Simulation summary

According to r2SCANh, sulvanite-type Cu3NbS4 has a volume per atom of 20.8 A^3/atom. In the lab, it shows a volume of 20.80 Å³/atom (294 K, diffraction).
At the GGA-PBE level, RbAlF4 (space group P6222) shows a volume per atom of 25.5 A^3/atom. In experiments on RbAlF4 (P4/mbm), the volume is 13.74 Å³/atom (diffraction).
At the r²SCAN level, NaFe2Ni3 (space group P6/mmm) shows a volume per atom of 13.8 A^3/atom.
According to r²SCAN, Zr2NiSiP (space group P63/mmc) has a ΔEf of -1.17 eV per atom.
At the r2SCAN+U level, MnWO3F3 (space group P1) shows a maximum on-site magnetic moment of 3.29 μ_B, a μ_0M_s of 0.00 T and a magnetic energy difference ΔE = E_other − EFM (lowest-energy other order) of -3 meV per magnetic atom.
According to r²SCAN, FeNi5 (space group R32) has a net magnetization of 1.06 Bohr magnetons per atom.
According to r2SCANh, Mg2TiC2 (space group P-3m1) has a volume per atom of 13.5 A^3/atom.
According to r²SCAN, NbNiPd (space group Imm2) has a G of 66.5 GPa and a tensile modulus of 180 GPa.
According to r2SCAN+rVV10, K2ZnPb (space group Cmcm) has a volume per atom of 35.4 A^3/atom.
According to rev-vdW-DF2, LuSBr (space group Pmmn) has a theoretical bandgap of 2.64 eV.
According to r2SCAN+rVV10, MoP3S2 (space group R-3m) has a G of 26 GPa and a tensile modulus of 66 GPa.
According to r²SCAN, Ruddlesden–Popper Sr3Co2O5Cl2 has a volume per atom of 15.2 A^3/atom. When it is measured, the volume is 15.33 Å³/atom (diffraction).
According to r2SCAN+rVV10, Y3Mn4ZnAl (space group C2/m) has a volume per atom of 19.7 A^3/atom.
At the GGA-PBE level, RbAu4In6 (space group P-6m2) shows a volume per atom of 24.7 A^3/atom. As measured, RbAu4In6 (P-6m2) has a volume of 23.05 Å³/atom (293 K, diffraction).
At the r²SCAN level, YPt2Al (space group Pnma) shows a net magnetization of 0.00 Bohr magnetons per atom.
According to r²SCAN, Cd2(CN2)Br2 (space group C2/m) has a net magnetization of 0.00 Bohr magnetons per atom.